r²SCAN run on BaIn2O4 in P21/c finished: density = 6.91 g/cm³, energy above competing phases = 20 meV/atom, cohesive energy = 4.75 eV/atom
Boltzmann equation in the hybrid HSE06 run on chalcopyrite AgAlTe2 finished: share of the lattice thermal conductivity that is tunnelling between modes at 300 K by the Boltzmann equation in HSE06 = 3.90 %, ratio of the best direction's lattice thermal conductivity to the worst's at 300 K by the Boltzmann equation in HSE06 = 1.07, lattice thermal conductivity in its worst direction at 300 K by the Boltzmann equation in HSE06 = 1.90 W/(m K), mean width of the phonons, as a share of their frequency, at 300 K by the Boltzmann equation in HSE06 = 2.22 %, mean lattice thermal conductivity at 300 K by the Boltzmann equation in HSE06 = 1.99 W/(m K), mean lattice thermal conductivity in HSE06 at 300 K in grains of 20 nm = 0.657 W/(m K)
HSE06 with spin-orbit coupling run on PbPtSe (lead platinum selenide) in #198 finished: band gap by HSE06 with spin-orbit coupling = 0.06 eV
r²SCAN run on AgNbO3 in Pm-3m finished: density = 6.64 g/cm³, energy above competing phases = 45 meV/atom, cohesive energy = 5.60 eV/atom [lab value: AgNbO3 (perovskite type): density 6.782 g/cm³ (X-ray cell volume)]
r²SCAN run on LiCa3Sb in Cmcm finished: magnetic moment = 0.00 μB/atom
r²SCAN run on Au-Cd compound AuCd3 in #221, (100)-oriented surface finished: surface energy = 0.53 J/m2
r²SCAN run on cubic sodium tungsten bronze (NaWO3) finished: volume = 11.7 Å³/atom [lab value: volume 11.41 Å³/atom (diffraction)]
strained cells' stresses (r2SCAN) run on BeZnSi2P4 in #82 finished: longitudinal modulus, as AMSET was given it = 187 GPa
r2SCANh run on Zn2GeSiP4 in #82 finished: electronic permittivity = 9.35, lowest optical vibration at Γ = 107 cm⁻¹, highest vibration at Γ, with the longitudinal shift = 496 cm⁻¹
r2SCAN+U run on SrCu3Sn4O12 in Im-3 finished: density = 6.88 g/cm³, energy above competing phases = 10 meV/atom
r²SCAN run on Y4BTe3 in Cmmm finished: theoretical band gap = 0.00 eV
r²SCAN run on Fe-Ni-Al compound FeNiAl5 in #38 finished: bulk modulus = 131 GPa
r2SCAN+rVV10 run on Ti3Se2S4 in #156 finished: spin polarisation of the current, negative for the minority spin = 0.00 %, root-mean-square Fermi velocity = 3.18 10⁵ m/s, lowest plasma frequency of any direction = 0.36 eV, resistivity times mean free path = 116.9 10⁻¹⁶ Ω m², resistivity times mean free path, along the best axis = 83.7 10⁻¹⁶ Ω m², resistivity times mean free path, along the worst axis = 565.5 10⁻¹⁶ Ω m²
Boltzmann equation in r2SCAN+rVV10 run on Sr2CaSb2 (strontium calcium antimonide) in #72 finished: share of the lattice thermal conductivity that is tunnelling between modes at 300 K by the Boltzmann equation in r2SCAN = 6.47 %, ratio of the lattice thermal conductivity in r2SCAN with dispersion forces at 300 K in the best direction to that in the worst = 1.44, lattice thermal conductivity in r2SCAN with dispersion forces at 300 K in the worst direction = 1.54 W/(m K), mean width of the phonons, as a share of their frequency, in r2SCAN with dispersion forces at 300 K = 1.9 %, mean lattice thermal conductivity at 300 K by the Boltzmann equation in r2SCAN = 1.86 W/(m K)
r²SCAN run on ScAsO4 in I41/a (remark: without LO-TO splitting) finished: highest zone-center phonon = 817 cm-1
r²SCAN run on ordered Sr0.8Ca0.2O in #87 finished: bulk modulus = 97 GPa